intermetallic Nb₄Cu₃ (space group P6/mmm, #191) / DFT (PBEsol) / volume 14.9 Å3/atom
La₂YIn₃S₆ (lanthanum yttrium indium sulfide) (space group C2/m, #12), ε_biax = +2.25% in the (010) plane, all other strains zero / WC / hole eff. mass (directional harmonic avg.) 0.370 m_e
bismuth ferrite (space group P4mm, #99) / DFT (LDA) / magnetic moment 0.00 Bohr magnetons per atom; vs expt.: BiFeO3 (perovskite): saturation moment per atom 0.01 μB (in a saturating field, 5 K, weak ferromagnetism of canted antiferromagnet, epitaxial film, SQUID magnetometry)
indium(III) telluride (space group Cmc2₁, #36), -0.5% (001) biaxial strain / BEEF-vdW / volume 36.8 Å3/atom; vs expt.: unstrained In2Te3 (F-43m): volume 35.18 Å³/atom (diffraction)